Computed values

At the r²SCAN+rVV10 level, AsS₃Sb in P2₁/c shows a shear modulus G of 14 GPa and an elastic modulus of 35 GPa.
At the r²SCAN level, Sr3Ga2O6 in P21/c shows a ρ of 4.68 g/cm^3, an energy above the convex hull of competing phases of 33 meV per atom and a cohesion energy of 5.19 eV atom⁻¹.
At the r²SCAN+rVV10, against HSE06's band edges level, Ni in an interstitial position in ordered InAs₀.₇₅P₀.₂₅ in P4̄3m shows a donor energy level below the bottom of the conduction band of 0.13 eV and a depth ΔE of the deepest defect level from the closer of Ec and Ev of 0.13 eV.
At the HSE06 level, O₆Sm₃Tm in R3̄ (remark: 4f levels left out) shows a calculated minimum direct band gap of 5.66 eV and a calculated band gap including spin-orbit coupling of 5.61 eV.
At the r²SCAN+rVV10 level, MgCd2S3 in Cmc21 shows an enthalpy of formation of -1.07 eV atom⁻¹.
According to HSE06, CuIn₂PS₂ in I4̄m2 has a total magnetic moment per atom of 0.00 μB/atom.
At the r²SCAN level, a (110) slab of ordered Cd₀.₂₅Zn₀.₇₅Se in I4̄2m shows a surface energy σ of 0.40 J/m².
According to r²SCAN+rVV10, ScNiSn in P-62m has a bulk modulus K of 119 GPa.
At the r²SCAN+rVV10 (on a learned potential's structures, which DFT didn't relax again where its forces were small, with any size correction from that potential's own relaxations) level, Ca2PbI6 in R-3m shows an Em(V_I) along the lowest-barrier path of 0.601 eV.
According to G0W0@r²SCAN, InSe₃Si in P3̄1m (start: r²SCAN, carriers: electrons) has a G0W0 electron effective mass along the lightest direction of 0.15 mₑ, an electron effective mass m* from one-shot GW along the axis of largest mass of 0.16 mₑ, an assured conduction-band density of states effective mass in the G0W0 approximation of 0.14 mₑ, a G0W0 Fermi surface complexity factor for electrons of 1 and an assured electron complexity factor (G0W0) of 1.
According to r²SCAN, a (010) slab of Ge₃La₄Sb in Cmmm has a work function φ of 2.28 eV.
According to HSE06, O₄STe in Cc has a calculated VBM–CBM gap of 4.30 eV.
According to r²SCAN, ordered Sr₀.₈Ca₀.₂O in C2/m has a bulk modulus K of 96 GPa.
At the r²SCAN level, monocalcium aluminate in P2₁/m shows an elongation of the Wulff shape of 1.23, a flatness of the Wulff construction of 1.006, a fractional area of the dominant set of symmetry-equivalent faces on the Wulff polyhedron of 25 %, a ⟨γ⟩_Wulff of 1.26 J/m², a formation energy at a particle size of 5 nm of -3.215 eV atom⁻¹ and a Wadell sphericity of the Wulff polyhedron of 0.87.
At the r²SCAN+rVV10 level, a (213) slab of O₄PbZr in I4₁/a shows a surface energy σ of 1.35 J/m².
At the RPA, on RPBE's structures level, a (111) slab of L12-ordered AgAu₃ shows an E_ads^RPA(CO) of -0.03 eV.
According to r²SCAN+rVV10, a (103) slab of As₃SrTh₂ in Immm has a work function φ of 3.00 eV.
According to r²SCAN, a (021) slab of Co₃CuDy₃ in Cmcm has a surface energy σ of 1.26 J/m².
In experiments on O5SrTi2 (Cmm2), the volume is 24.65 Å³/atom (diffraction). At the r²SCAN level, O₅SrTi₂ in Pmmn shows a mean atomic volume of 13.7 Å³/atom.
At the r²SCAN level, Bi8PtSi7O28 in P1 shows a bulk modulus K of 50 GPa.
According to r²SCAN+rVV10, AsBePSi in I2₁2₁2₁ has an enthalpy of formation of -0.36 eV atom⁻¹.
According to r²SCAN, a (112̄0) slab of MgN₃Ta₂ in P6₃/mcm has a surface energy σ of 2.38 J/m².
According to HSE06+D3, Ba₁₂Ga₃O₅ in Ia3̄d has a ρ of 4.99 g/cm^3 and an energy above the convex hull of competing phases of 113 meV per atom.
According to r²SCAN, KMgSb in P4/nmm has a bulk modulus K of 25 GPa.